Calculated properties

formula  symmetry  case  functional  remark  result  expt.
TaWMoSi6  Cm  neutral H interstitial, 27-atom cell  SCAN  -  density of states within about 0.4 eV of the Fermi level 0.183 states/eV per atom  -
trigonal Al₂RbKGe₂O₈  P3, #143  -  PBE  -  mean electronic relative permittivity 2.629; long-wavelength refractive index (mean over directions) 1.621; birefringence (extraordinary less ordinary index) -0.012  -
trigonal Al₆CuNi₂Pt  P3m1, #156  Sn_Al defect (next to 6 Ni), 1 in every 18 substituted  r2SCAN+rVV10  -  substitution energy 1.10 eV  -
B2 RuAl  Pm-3m  -  r2SCAN  -  density of states within about 0.2 eV of the Fermi level 0.758 states/eV per atom; mean Fermi velocity 5.798 10⁵ m/s  -
monoclinic NbTi₅  Cm, #8  -  PBE  -  density of states within about 0.2 eV of the Fermi level 1.292 states/eV per atom  -
rhombohedral ZnK₄P₂  R-3m, #166  (11-20) facet, d_slab = 13.9 Å  PBEsol  -  electron affinity 2.28 eV  -
CoNiSi4  R-3m  (11-20) surface, 5.7 Å film  PBE  -  work function 4.70 eV  -
hexagonal HfN  P6₃/mmc, #194  -  PET-OMat-S (machine-learned potential)  -  formation energy -1.77 eV per atom  HfN (cubic, Fm-3m): formation enthalpy -373.6 kJ/mol (298 K)
Si2GeS6  C2  -  WC  doubtful: it includes the strain energy of another functional's geometry  energy of mixing from SiS2 and GeS2 in the P3221 structure -2.071 meV/atom  -
trigonal Hf₂CN  P-3m1, #164  neutral V_Hf defect, 36-atom supercell  r2SCAN+SOC  -  density of states within about 0.4 eV of the Fermi level 0.257 states/eV per atom  -
Sn2GeSiO8  P2  neutral Sn-on-Ge antisite, 48-atom cell, from the pure elements  r2SCAN+D3(BJ)-ATM  -  formation energy 0.53 eV  -
rhombohedral ordered Sc₀.₅In₀.₅N  R-3m, #166  (11-20) facet, d_slab = 4.9 Å  PBE  -  surface energy 2.10 J/m²  -
orthorhombic MoW₂Si₆  Fmmm, #69  (100) facet, d_slab = 6.8 Å  PBEsol  -  surface energy 2.51 J/m²  -
BiSbSe3  R3m  -  PBE+D3(BJ)  -  formation energy -0.33 eV per atom  -
trigonal W₂C  P-31m, #162  N_C defect (site 2 of 2), 1 in every 9 substituted  PBEsol  -  substitution energy -0.33 eV  -
LiCl  P63mc  Te substituting for Cl, 1 in 24  PBE  -  net spin moment of the cell 1 μB; largest spin moment on one atom 0.338 μB  -
ZrV2CN2  P3m1  (11-20) surface, 9.1 Å film  r2SCAN  -  work function 3.26 eV  -
orthorhombic Mo₂C  -  (001) facet, d_slab = 10.4 Å  PBE  -  work function 3.69 eV  Mo2C (phase not stated): work function 4.74 eV
orthorhombic TiO₂  Cmmm, #65  substitutional vanadium impurity at the titanium site (site 2 of 2), +3% biaxial strain in the (110) plane, 1/8 doping  LDA  -  lattice constant a 6.321 Å; lattice constant b 6.634 Å; lattice constant c 3.011 Å; mean distance from the doped site to its 6 nearest neighbours 1.931 Å; change in volume per atom -0.450 %  -
monoclinic GaIn₂As₃  Cm, #8  neutral V_As defect (site 1 of 6), 36-atom supercell  vdW-DF  -  calculated gap between filled and empty levels 0.000 eV  -
Hf3S5Se  P3m1  -  rev-vdW-DF2  -  calculated widest gap near the Fermi level 0.460 eV; calculated gap between filled and empty levels 0.460 eV  Hf3S5Se (alloy, P-3m1): band gap 1.73 eV (300 K, optical absorption edge)
orthorhombic PdSeS  Pca2₁, #29  neutral Se_Pd defect, 24-atom cell, chemical potentials of the pure elements  MACE-MPA-0 (machine-learned potential)  doubtful: it includes the strain energy of another functional's geometry  formation energy 1.83 eV  -
monoclinic AlInS₃  Cm, #8  sheet, layer count 3  HSE06@PBE  doubtful  electron affinity 5.28 eV  -
rhombohedral Sb  R-3m, #166  (0001) facet, d_slab = 3.7 Å  LDA  -  calculated band gap 0.89 eV  bulk Sb (amorphous): band gap 0.1 eV
orthorhombic ordered In₀.₅Al₀.₅P  Pmn2₁, #31  (100) facet, d_slab = 6.0 Å  PBEsol  -  electron affinity 4.44 eV  -
trigonal Al₂InSb₂As  P3m1, #156  neutral V_Sb defect (next to 3 Al and 1 In), 24-atom supercell  PBE  doubtful: the moment doesn't fit the electron count, so bands are partly filled on this k-mesh  net spin moment of the cell 0.778 μB; largest spin moment on one atom 0.161 μB  -
monoclinic Al₂Ga₄As₅Sb  Pm, #6  Te_Sb defect, 1 in every 4 substituted  PBEsol  -  lattice constant a 7.077 Å; lattice constant b 4.076 Å; lattice constant c 9.940 Å; mean distance from the doped site to its 4 nearest neighbours 2.693 Å; change in volume per atom 0.824 %  -
orthorhombic ordered Sn₀.₅Ge₀.₅  Imm2, #44  (010) facet, 19.7 Å layer with hydrogen surface passivation  PBEsol  -  calculated band gap 0.00 eV  -
Al₄Te₂SeS  -  As_S defect in a sheet, 1 in every 4 substituted  PBEsol  doubtful  electron affinity 5.01 eV  -
Ni2Cu5  R-3m  (11-20) surface, 5.1 Å film  PBE  -  work function 4.43 eV  -
C15 LaMg₂  -  neutral V_La defect, 24-atom supercell  r2SCAN  -  mean outward shift of the defect site's first shell of neighbours 0.005 Å; largest shift of a host atom 0.057 Å  -
monoclinic ZrGeO₄  C2/m, #12  (100) facet, d_slab = 16.9 Å  r2SCAN  -  calculated smallest direct gap 4.388 eV  -